Formula	Space group	Case	observed	Functional	Remark	Volume [Å3/atom]
Y₄SbS₃	Cmmm	-	-	rSCAN	-	23
ZnTi₂N	P6₃/mmc	under biaxial strain of +2% in the (0001) plane	-	TM	-	13
FeMoV₂	Fm3̄m	-	-	r2SCAN meta-GGA	-	13
CoPtSi₂	P2₁	-	-	DFT (PBEsol)	-	12
Ru₄Sr₂Ge₂AsP	Amm2	under biaxial strain of +1% in the (100) plane	-	HSEsol+SOC	-	18
La2Pt2Mg	Immm	-	-	DFT (PBEsol)	-	23
WV₂	Fmmm	-	-	WC	-	14
Cd₆Te₅Se	Cm	under biaxial strain of +0.75% in the (010) plane	-	bond-order (force field)	-	33
Hg₃PI₃	Pm	-	-	DFT (PBEsol)	-	35
KAlSe2	I-42d	-	-	DFT-LDA	-	27
Cd₃ZnS₄	I4̄2m	-	-	MS1	-	24
Mg5ScPd3Zn3	Imm2	-	-	r2SCAN meta-GGA	-	17
ottemannite (Sn₂S₃)	Pnma	ε_[010] = +1%, uniaxial	unstrained Sn2S3 (Pnma): volume 23.28 Å³/atom (diffraction)	DFT (PBEsol)	-	23
Al3PAs2	Imm2	at 2 GPa	-	DFT (PBEsol)	-	22
Ag2CO3	P21/m	at 12 GPa	Ag2CO3 (P21/m) at ambient pressure: volume 12.57 Å³/atom (diffraction)	SOGGA11	-	12
Si₃C₂	Cm	under biaxial strain of +1.6% in the (001) plane	-	r2SCAN meta-GGA	-	12
CuAgAsO₄	I4̄	-	-	HSE06 hybrid DFT	doubtful: it relaxed to a cell whose proportions differ from the given one's by over 8%	14
Cu₂Ba₄Sb₃P	Cm	-	-	r2SCAN+rVV10	-	33
2H-CuAlO2	P63/mmc	+2% biaxial strain in the (11-20) plane	unstrained CuAlO2 (P63/mmc): volume 9.99 Å³/atom (diffraction)	PET-OMat-S (machine-learned potential)	-	11
SrRbH₂F	P4/mmm	-	-	WC	-	21
GaN	R3m	under biaxial strain of +0.8% in the (0001) plane	unstrained GaN (P63mc): volume 11.52 Å³/atom (diffraction)	PET-MAD-S 1.6 (machine-learned potential)	-	12
IrCo₃Sb₄TeSe₃	R3	-	-	DFT (PBEsol)	-	19
rhombohedral MoS₂	-	ε_[112̄0] = -1.5%, uniaxial	unstrained MoS2 (R3m): volume 17.73 Å³/atom (diffraction)	rev-vdW-DF2	-	18
high-temperature Ru₂Ge₃	-	P = 12 GPa	Ru2Ge3 (P-4c2) at ambient pressure: volume 14.76 Å³/atom (diffraction)	HSE06 hybrid DFT	-	14